Calculated properties

crystal & symmetry & case & functional & result & measured \\
\hline
CoCu3Sn4 & P3m1 & on the lattice of CoCu3In4 & PBE & calculated band gap 0.00 eV & - \\
spinel ZnIn2O4 & Fd-3m & - & PBE & volume 13.3 Å³/atom & - \\
Cr3BC2 & P6_3mc & - & PBE & largest spin moment on one atom 0.000 μB & - \\
ScGaO3 & R32 & (0001)-plane biaxial strain: -1.2% & LDA & calculated band gap 3.68 eV & - \\
KBaI2Br & P4/mmm & - & PBEsol & calculated band gap 3.21 eV & - \\
RuNiPt2 & P4/mmm & on the lattice of RuNiCu2 & LDA & net moment 0.00 μB/atom & - \\
ZnSnAs2 & R3m & - & LDA & volume 24.2 Å³/atom & ZnSnAs2 (I-42d): volume = 25.04 Å³/atom (diffraction) \\
BaLu2Co2O7 & C2/m & - & PBE+U & lattice constant a 5.520 Å; lattice constant b 19.35 Å; lattice constant c 5.431 Å; β of the conventional cell 90.10 ° & - \\
24R-ZnS & R3m & -1% uniaxial strain along [0001] & PBEsol & volume 19.1 Å³/atom & unstrained ZnS (16-layer polytype, P63mc): volume = 19.78 Å³/atom (diffraction) \\
Si2N2O & Cmc2_1 & (010)-plane biaxial strain: +3.6%, cell clamped out of plane & HSE06@PBE & calculated smallest direct gap 5.772 eV & - \\
zinc-blende HfC & F-43m & - & PBE & volume 16.1 Å³/atom & - \\
SnSiC2 & P-6m2 & - & rev-vdW-DF2 & hole mass (harmonic mean over directions) 0.596 m_e; shear modulus (Hill average) 34.93 GPa; Young's modulus (Hill average) 90.58 GPa; elastic constant C11 356.0 GPa; elastic constant C12 171.8 GPa & - \\